Computed values

crystal & space group & system & method & remark & result & experiment \\
\hline
KZn₄(BO₃)₃ & P2/c, #13 & - & LDA & - & volume per atom 12.1 Å3/atom & volume = 12.70 Å³/atom (diffraction) \\
La₃Ni & Pnma, #62 & - & B3LYP & - & enthalpy of formation -0.27 eV atom⁻¹ & formation enthalpy = -52.1 kJ/mol, or -0.135 eV/atom \\
B₆P & R3̄m, #166 & - & r²SCAN-L & - & enthalpy of formation -0.31 eV atom⁻¹ & formation enthalpy = -129.7 kJ/mol (298 K, from white phosphorus; uncertainty up to 25 kcal/mol; assumed Debye temperature used, vapour equilibrium) \\
Ca₂N & R3̄m, #166 & - & BLYP & - & B_0 33 GPa & bulk modulus = 48.9 GPa (powder, synchrotron XRD in a diamond anvil cell without pressure medium) \\
Cr2AlC MAX phase & P63/mmc & - & PBE & - & B_0 176 GPa & bulk modulus = 165 GPa (MAX phase) \\
Bi₄O₃(BO₃)₂ & P2₁/c, #14 & - & r²SCANh & - & cell length a 11.104 Å; b-axis lattice constant 6.640 Å; lattice parameter c 11.050 Å; β 91.01 ° & - \\
orthorhombic Ba₂SiO₄ & Pnma, #62 & - & optB86b-vdW & - & calculated minimum direct energy gap 4.95 eV & - \\
stannite Cu₂CdSnSe₄ & - & - & vdW-DF-cx & - & enthalpy of formation -0.31 eV atom⁻¹ & - \\
livingstonite HgSb₄S₈ & - & - & HSE06 & - & cell length a 22.283 Å; b-axis lattice constant 4.158 Å; lattice parameter c 30.382 Å; β 103.35 ° & - \\
K₄Si₂₃ & Pm3̄n, #223 & - & PBEsol & - & volume per atom 20.0 Å3/atom & volume = 20.24 Å³/atom (diffraction) \\
LiF & - & geometry: r2SCAN & AFQMC & in a supercell of 8 atoms, carried to the infinite crystal by the RPA & volume per atom 8.0 Å3/atom & volume = 8.17 Å³/atom (diffraction) \\
alpha-CoI₂ & - & - & AM05 & it relaxed far from the starting structure & enthalpy of formation 0.04 eV atom⁻¹ & formation enthalpy = -88.7 kJ/mol (298 K) \\
orthorhombic ZnGeN₂ & Pna2₁, #33 & geometry: r2SCAN & LC-ωPBE & - & calculated minimum direct energy gap 8.58 eV & band gap = 3.2 eV \\
AlVTe2O8 & P21/c & - & rVV10 & - & cell length a 7.977 Å; b-axis lattice constant 4.859 Å; lattice parameter c 17.777 Å; β 113.28 ° & a = 7.935 Å (298 K, X-ray diffraction, on the paper's own axes) \\
CsCl-type CsBr & Pm3̄m, #221 & - & B3LYP & - & cell length a 4.455 Å & a = 4.296 Å (300 K) \\
Cs₃As & P6₃cm, #185 & - & LDA & - & enthalpy of formation -0.38 eV atom⁻¹ & - \\